Calculated properties

Task: estimate the r²SCAN+rVV10 result for Cd2 Mn3 Te5 (R3m).
Answer: mass density 6.65 g/cm^3, energy relative to competing phases 70 meV atom⁻¹, E_coh 3.03 eV atom⁻¹ and total DOS at the Fermi energy 0.04 per eV per atom

Q: What does r2SCAN meta-GGA give for NaY(CO3)2 (sodium yttrium carbonate) (I222)?
A: The energy relative to competing phases is 37 meV atom⁻¹.

Task: estimate the r2SCAN meta-GGA result for Gd1 Pt1 (I41/amd).
Answer: maximum on-site magnetic moment 7.13 Bohr magnetons, saturation magnetization 1.91 T, magnitude of the spin polarization at the Fermi level 31 % and energy gain of the FM state over the most stable alternative spin configuration 18 meV per magnetic atom
As measured, Gd1 Pt1 (Pnma) has a saturation moment per atom of 3.35 μB (polycrystal, 4.2 K, spontaneous magnetization).

Q: What does r²SCAN+rVV10 give for K2TeO3 (potassium tellurite) (P-3)?
A: The magnetic moment per atom is 0.00 μB/atom.